When orthorhombic Lu2BaTe4 (space group Pnma) (start: r²SCAN) is calculated with GW (G0W0@r2SCAN), the calculated band gap is 1.81 eV. When trigonal Pd2TlS3 (space group P-3m1) is calculated with r2SCAN+rVV10, the calculated band gap is 0.45 eV. When triclinic In2SiSe3 (space group P-1) is calculated with hybrid DFT (HSE06), the calculated band gap is 0.88 eV. When monoclinic CdYF5 (space group C2/c) is calculated with hybrid DFT (HSE06), the calculated band gap is 6.30 eV. When monoclinic yttrium oxyhydroxide (space group P21/m) is calculated with DD-r2SCANH with spin-orbit coupling, the calculated band gap is 7.17 eV. In experiments on HgSO4 (Pmn21), the band gap is 4.13 eV (298 K, UV-Vis-NIR transmittance). We ran hybrid DFT (HSE06) on orthorhombic mercuric sulfate (space group Pmn21) and found that its calculated band gap is 3.25 eV. When Y2O2(CO3) (space group Cm) is calculated with hybrid DFT (HSE06), the calculated band gap is 6.07 eV. We ran hybrid DFT (HSE06) on half-Heusler PdLuSb (space group F-43m) and found that its calculated band gap is 0.38 eV.